First-principles data

Crystal, Space group, System, Functional, Remark, Result, measured
PtSi (platinum monosilicide), "P212121, #19", -, LDA, -, V/N 14.7 Å^3/atom, PtSi (Pnma): volume = 14.95 Å³/atom (diffraction)
SrInAs, "P4/nmm, #129", -, r2SCAN+rVV10, -, computed band gap Eg 0.00 eV, -
CaSi2O5, P-1, (211) surface, r2SCAN, -, surface formation energy 0.77 J/m², -
Ni4Ga3Ge, "R3, #146", -, "r2SCAN, from the Fermi surface", -, mean plasma frequency 4.15 eV, -
chalcopyrite ZnGeP2, I-42d, temperature: 600, HSE06, -, c-axis lattice thermal conductivity at 600 K from the Boltzmann transport equation with HSE06 18.71 W m⁻¹ K⁻¹, -
Sm2Pt3Ga5, "Ibam, #72", -, r2SCAN, -, G 40 GPa; Young modulus 108 GPa, -
Ba4Au3Si20, "Pm-3n, #223", -, "r2SCAN, Reuss's bound at 300 K", -, bulk modulus in the Reuss approximation at T = 300 K from the r2SCAN meta-GGA 81.6 GPa, -
KBaCu2Te4, I4mm, (114) surface, PBEsol, -, surface formation energy 0.36 J/m², -
Ag5Au4Sn, P-1, -, r2SCAN, -, V/N 17.9 Å^3/atom, -
ZrRu3C, "Pm-3m, #221", -, r2SCAN, -, "unscreened plasma frequency ωp from the r²SCAN functional 4.18 eV; r2SCAN resistivity of a square wire of width 8 nm at 300 K 36.9 μΩ-cm; electrical resistivity due to phonon scattering at 77 K, calculated with Ziman's formula and the r2SCAN functional 1.35 μΩ-cm; r2SCAN Drude scattering time τ at 300 K 24.2 fs; r2SCAN relative temperature coefficient of the electron-phonon resistivity, d(ln ρ)/dT, at 300 K 0.380 % per K; resistivity anisotropy ρ_max/ρ_min (r2SCAN) 1.00", -
Ga8SbAs7, "F-43m, #216", -, r2SCAN, -, maximum directional lattice thermal conductivity at 300 K from the Boltzmann transport equation with r2SCAN 27.86 W m⁻¹ K⁻¹, -
Hf3GeO8, "I-42m, #121", -, r2SCAN+rVV10, -, max. AOFM for longitudinal acoustic waves 0.66 10⁻¹⁵ s³/kg; max. Brillouin FOM (n⁷p²/ρv) 7.9 10⁻⁹ m² s/kg; pressure derivative of the average refractive index (dn/dP) -0.14 10⁻³ per GPa; maximum stress-optic constant C 3.69 per TPa, -
Nb3Mo, "Fm-3m, #225", -, r2SCAN, -, net spin moment 0.00 Bohr magnetons per atom, -
MnP-type PdGe, Pnma, -, PBEsol, -, compression modulus 145 GPa, -
CuMgS3, "C2/c, #15", -, r2SCAN, -, ΔHf -0.50 eV atom⁻¹, -
BaAgGa6, P4/mmm, -, "r2SCAN, with independent particles", -, k_film(365 nm) 3.59; optical constant n of the film at a wavelength of 365 nm 2.11, -
La3B2N3, "P2/m, #10", -, r2SCAN, -, ΔHf -1.32 eV atom⁻¹, -
Sc2OsRh, "Fm-3m, #225", -, r2SCAN, -, net spin moment 0.00 Bohr magnetons per atom, -
Ag3AsS4 (silver tetrathioarsenate), "Pmn21, #31", (120) surface plane, r2SCAN+rVV10, perhaps lowered by a distortion, surface formation energy 0.32 J/m², -
elpasolite K2NaCrF6, -, (210) surface plane, r2SCAN+U, -, surface formation energy 0.60 J/m², -
Mn2CoSn3, Cmmm, -, r2SCAN, -, V/N 19.3 Å^3/atom, -
Sr3Ga2O6, "Cmc21, #36", -, r2SCAN, -, V/N 15.0 Å^3/atom, -
LaIrCu, "Pnma, #62", -, r2SCAN, -, calculated density 11.05 g/cm3; formation energy with respect to competing phases 106 meV/atom; cohesive energy per atom 5.43 eV atom⁻¹; density of states at the Fermi level 0.35 per eV per atom, -
La2CoGaO6, R-3, -, r2SCAN+U, -, V/N 11.4 Å^3/atom, -